Computed values

## Ga2AlP3 (P63mc)
PET-OMat-S (machine-learned potential) results
volume: 21 Å³ per atom

## Co4TiZrSi4 (C2/m)
PET-OMat-S (machine-learned potential) results
volume: 13 Å³ per atom

## InAlO3 (Cc)
MACE-MPA-0 (machine-learned potential) results
volume: 16 Å³ per atom

## V2Se8I (I422), -0.75% uniaxial strain along [110]
PBE results
remark: doubtful: the gap is so narrow that the bands may be crossed or inverted
theoretical smallest direct gap: 0.073 eV

## ZrTi2SnS8, nanosheet
GFN1-xTB (tight binding) results
theoretical smallest direct gap: 0.544 eV

## ZnC6 (P6/mmm), on the lattice of AgC6
PBEsol results
remark: doubtful
density of states within about 0.2 eV of the Fermi level: 0.031 states/eV per atom

## AuGa2 (Fm-3m)
PBEsol results
elastic constant C44: 26.97 GPa
Drude plasma energy (mean over directions): 7.660 eV
resistivity times mean free path, ρλ (mean over directions): 10.25 10⁻¹⁶ Ω m²
Poisson's ratio (Hill average): 0.396
longitudinal speed of sound in a polycrystal: 3.414 km/s
transverse speed of sound in a polycrystal: 1.417 km/s

## LaHfNO2 (Pmma)
MS2 results
mean electron mass: 0.51 electron masses

## TaWCSi (C2/m)
SCAN results
theoretical band gap: 0.0 eV

## WCO (C2/m)
r²SCAN results
density: 12.38 g/cm³
mean distance to the nearest neighbour: 1.897 Å
lattice constant a: 7.787 Å
lattice constant b: 2.893 Å
lattice constant c: 5.755 Å
β of the conventional cell: 118.7 °

## HfVSe2Te2, nanosheet
PBEsol results
net moment: 0.2 μB per atom

## TiWRu2 (P4/mmm)
MACE-MPA-0 (machine-learned potential) results
lowest optical phonon at the zone centre (negative if imaginary): 98.92 cm⁻¹

## HfCo2 (Fd-3m)
r²SCAN results
lowest optical phonon at the zone centre (negative if imaginary): 118.3 cm⁻¹

## Re2Mo2SeTe7 (Pm)
r2SCAN+rVV10 results
energy of formation: -0.2 eV per atom

## Ba2NbSnO6 (P4/mmm), biaxial ε∥ = -0.75%, (001) plane
PBE results
strain normal to the (001) plane: 0.508 %

## WAsI (P-6m2), at 4 GPa
PBE+D3(BJ) results
change in volume: -4.300 %

## GaBP2 (P-4m2), biaxial ε∥ = -1%, (001) plane
PBEsol results
lattice constant a: 3.438 Å
lattice constant c: 5.165 Å
density: 3.876 g/cm³
mean distance to the nearest neighbour: 2.093 Å
shortest distance from B to its first shell of neighbours: 2.028 Å
longest distance from B to its first shell of neighbours: 2.028 Å

## Sr2Pd2In (C2/c), under uniaxial strain of +1.6% in the [001] direction, other dimensions fixed
PBE results
density of states within about 0.2 eV of the Fermi level: 0.448 states/eV per atom
energy relative to the unstrained cell: 1.719 meV/atom
uniaxial stress, positive in tension: 1.273 GPa

## NiIn3 (P4/mmm)
MACE-MPA-0 (machine-learned potential) results
remark: without LO-TO splitting
top optical phonon: 134 cm⁻¹

## MnFeNi6 (P4/mmm)
optB86b-vdW results
net moment: 1.2 μB per atom

## MnFe2Ni (P4mm)
PBE results
Drude plasma energy (along c): 4.215 eV
resistivity times mean free path, ρλ (mean over directions): 5.890 10⁻¹⁶ Ω m²
resistivity times mean free path, ρλ (in the basal plane): 4.820 10⁻¹⁶ Ω m²
resistivity times mean free path, ρλ (along c): 10.59 10⁻¹⁶ Ω m²

## TiTaCo3Al3 (P-4m2)
EAM (force field) results
elastic constant C44: 74.47 GPa
Poisson's ratio (Hill average): 0.379
longitudinal speed of sound in a polycrystal: 5.307 km/s
transverse speed of sound in a polycrystal: 2.344 km/s
elastic Debye temperature: 322.5 K

## gray Se
PBE+D3(BJ) results
remark: doubtful: it relaxed to a cell whose proportions differ from the given one's by over 8%
theoretical smallest direct gap: 0.522 eV
experiment: smallest direct gap 1.95 eV (at an unstated temperature)

## Sr2TiNbO6 (P4/mmm), +0.8% uniaxial strain along [110]
r²SCAN results
density of states within about 0.2 eV of the Fermi level: 0.199 states/eV per atom
energy relative to the unstrained cell: 0.565 meV/atom
uniaxial stress, positive in tension: 2.020 GPa

## SrCuNiAs2 (I-4m2)
PBE results
density of states at the Fermi level: 0.377 states/eV per atom

## Sc2RuBiO6 (R3), +1.5% biaxial strain in the (0001) plane, other dimensions held
PBEsol results
remark: doubtful: the smearing may have much effect on the result
net moment: 0.1 μB per atom

## H3Cu2O3Br (R-3m)
LDA results
density of states within about 0.4 eV of the Fermi level: 0.448 states/eV per atom

## PbHfO2S (P4/mmm), at 3 gigapascals
PBEsol results
volume: 17 Å³ per atom

## Ag2Ge2O3 (R-3m), at 1.5 gigapascals
PET-OMAD-S (machine-learned potential) results
volume: 14 Å³ per atom

## Ge5Sn (I-4m2)
vdW-DF-cx results
volume: 26 Å³ per atom

## Ge3As4 (P63/m)
revPBE results
density of states within about 0.4 eV of the Fermi level: 0.280 states/eV per atom

## SiSn (Fm-3m)
PBE results
volume: 23 Å³ per atom